First-principles data

| compound | symmetry | system | theory | result | measured |
|---|---|---|---|---|---|
| Cr2ReO6 | P42/mnm | - | r²SCAN | maximum local magnetic moment 2.38 μ_B; magnetization 0.89 T; energy change from FM to the most stable non-FM ordering 3 meV per magnetic atom | ordered moment = 1.63 μB (for Cr, 2 K, neutron powder diffraction) |
| Eu₂Nb₂O₇ | Fd3̄m | - | r²SCAN | volume 13 A^3/atom | - |
| Na3TlInGa | Imm2 | - | r²SCAN | volume 23 A^3/atom | - |
| Pb₂MgF₆ | I4/mmm | - | G0W0 with spin-orbit coupling | calculated band-gap energy 7.1 eV | - |
| NaAlC | Pnma | - | HSE | formation energy per atom 0.3 eV/atom | - |
| UAsS | I4/mmm | - | r²SCAN | crystallographic density Dx 8.91 g/cc; ΔE vs. competing phases 22 meV/atom; cohesive energy 5.22 eV/atom; Fermi-level density of states 0.82 per eV per atom | UAsS (PbFCl type, P4/nmm): density = 9.326 g/cm³ (X-ray diffraction) |
| SrCrF₄ | P4/mmm | - | r²SCAN+U | magnetic moment 0.0 μB/atom | - |
| CsAsF₄ | P2₁ | - | HSE | calculated minimum vertical gap between the valence and conduction bands 5.80 eV | - |
| MoSCl | F4̄3m | - | r²SCAN+rVV10 | volume 19 A^3/atom | - |
| CaFe₂Cr₃O₈ | R3̄m | - | r²SCAN | magnetic moment 0.0 μB/atom | - |
| ThOTe | P4/nmm | - | r²SCAN+rVV10 | shear elastic modulus 55 GPa; elastic modulus (E) 135 GPa | - |
| LiLuOF₂ | P2₁/m | - | r²SCAN | volume 12 A^3/atom | - |
| Os₂ReS₄Cl₃ | Cm | - | GGA-PBE | formation energy per atom -0.5 eV/atom | - |
| NaYF₄ | I4₁/amd | - | HSE | calculated band-gap energy 9.2 eV | - |
| minium (Pb₃O₄) | - | gap: HSE06, wavelength: 589, thickness: 500 | an independent-particle absorption spectrum (r²SCAN, shifted to HSE06's gap) | calculated absorption onset relative to the band gap 0.09 eV; refractive index at a wavelength of 589 nm 2.47; 589 nm birefringence 0.105 | refractive index = 2.42 (at 589 nm), size of the birefringence = 0.01 (tetragonal, at 589 nm) |
| BaMgTl | P6₃/mmc | - | r²SCAN | crystallographic density Dx 5.89 g/cc; ΔE vs. competing phases 14 meV/atom; cohesive energy 2.29 eV/atom; Fermi-level density of states 0.22 per eV per atom | - |
| LiMn2Br2Cl4 | P1 | - | r²SCAN+rVV10 | crystallographic density Dx 3.38 g/cc; cohesive energy 3.37 eV/atom | - |
| Ti₂Ag₃ | I4/mmm | NM calculation | r²SCAN | incompressibility 110 GPa | - |
| B-type Lu₂O₃ | - | - | GGA-PBE | shear elastic modulus 68 GPa; elastic modulus (E) 178 GPa | Lu2O3 (Ia-3): Young's modulus = 178 GPa (ceramic); Lu2O3 (Mn2O3 type, Ia-3): shear modulus = 69.31 GPa (polycrystal, 293 K, 96% dense, resonance) |
| PaUO₅ | Pmma | - | r²SCAN | volume 16 A^3/atom | - |
| PtTcCl6 | C2/m | - | r²SCAN+rVV10 | magnetic moment 0.0 μB/atom | - |
| Ra₂BaPoO₆ | C2/m | - | HSE | magnetic moment 0.0 μB/atom | - |
| NaReO₄ | P1̄ | - | GGA-PBE | volume 25 A^3/atom | - |
| Cs₂PbCl₂F₄ | I4/mmm | - | r²SCAN+rVV10 | calculated minimum vertical gap between the valence and conduction bands 2.96 eV | - |